According to SevenNet-l3i5 (machine-learned potential), Ru2P2SeS [P-1] (4 + 4 superlattice) has an energy of formation of -0.5 eV per atom. At the DFT-PBEsol level, IrGe [P63/mmc, no. 194] shows an energy of formation of -0.3 eV per atom. In experiments on IrGe (Pnma), the formation enthalpy is -66.2 kJ/mol (by direct synthesis calorimetry). At the DFT-r2SCAN level, Sc2Ag2Cu2InGa [P-4m2] (2 + 2 superlattice) shows a volume of 17 Å³ per atom. At the rev-vdW-DF2 level, NbMoN [P4/nmm] shows a theoretical band gap of 0.0 eV. At the DFT (LDA) level, Cr2CN [P-6m2, no. 187] (periodic 1/1 multilayer) (remark: doubtful: it includes the strain energy of another functional's geometry) shows an energy of formation of -0.5 eV per atom. According to DFT-PBEsol, ZrTa3Sn2 [Fmm2, no. 42] has a theoretical band gap of 0.0 eV. According to DFT-r2SCAN, PdPbS [Pca21, no. 29] has a volume of 21 Å³ per atom. According to PET-OMat-S (machine-learned potential), IrCoGe [P4/nmm, no. 129] has an energy of formation of -0.1 eV per atom. According to DFT-r2SCAN, KErO2 [R-3m, no. 166] has a largest spin moment on one atom of 2.922 μB. At the DFT-PBEsol level, Hg2Ge2SeS [P21/m, no. 11] (periodic 2/2 multilayer) shows a volume of 23 Å³ per atom. At the DFT-PBEsol level, Au3GaTe4 [I-42m, no. 121] shows an energy of formation of -0.1 eV per atom. At the DFT-PBEsol level, CrWB8 [Pmn21] (2 + 2 superlattice) shows an energy of formation of -0.2 eV per atom. According to DFT-HSE06, Ir2Sn2SeS [P-1] (4 + 4 superlattice) has a density of 10.51 g/cm³, a mean distance to the nearest neighbour of 2.463 Å, a lattice constant a of 6.310 Å, a lattice constant b of 6.334 Å, a lattice constant c of 12.53 Å and a mean distance from Se to its 4 nearest neighbours of 2.518 Å. According to MACE-MPA-0 (machine-learned potential), ZrTiPd4 [Cmmm] has a volume of 17 Å³ per atom. According to SevenNet-l3i5 (machine-learned potential), TiCo2As2 [P-3m1, no. 164] has a shear modulus (Hill average) of 29.40 GPa, a Young's modulus (Hill average) of 81.51 GPa, an elastic constant C11 of 199.1 GPa, an elastic constant C12 of 132.6 GPa, an elastic constant C13 of 70.07 GPa and an elastic constant C33 of 158.3 GPa. According to MS1, PNCl2 [Cmc21] has a mean electron mass of 1.73 electron masses. At the DFT-r2SCAN level, LaAgPb [P63mc, no. 186] shows a density of states within about 0.4 eV of the Fermi level of 0.233 states/eV per atom. At the DFT-r2SCAN level, Ta4VWMn2 [P4/mmm] (2 + 2 superlattice) shows a density of states within about 0.4 eV of the Fermi level of 0.701 states/eV per atom. According to DFT-PBEsol, Mg4La6GaSn [Cmmm, no. 65] (periodic 1/1 multilayer) has a density of states within about 0.4 eV of the Fermi level of 0.879 states/eV per atom. At the PET-OMat-S (machine-learned potential) level, WB4 [Immm, no. 71] shows a bulk modulus of 269 GPa. Experiment gives WB4 (hexagonal hP10, P63/mmc) a bulk modulus of 262.5 GPa (single crystal, 295 K, single-crystal X-ray diffraction under pressure to 54 GPa). At the DFT (LDA) level, 1T-PtSe2 (remark: doubtful: it relaxed to a cell whose proportions differ from the given one's by over 8%) shows a volume of 19 Å³ per atom. In experiments on it, the volume is 20.18 Å³/atom (diffraction). According to SevenNet-0 (machine-learned potential), SrNiPdGaSi [P4/nmm, no. 129] (periodic 1/1 multilayer) has an energy of formation of -0.7 eV per atom. According to PET-MAD-S 1.6 (machine-learned potential), ordered MoSi0.5Ge1.5 [Amm2, no. 38] has a volume of 15 Å³ per atom. At the BEEF-vdW level, Ti4CN [Pmma, no. 51] (periodic 2/2 multilayer) shows a density of states within about 0.4 eV of the Fermi level of 0.646 states/eV per atom.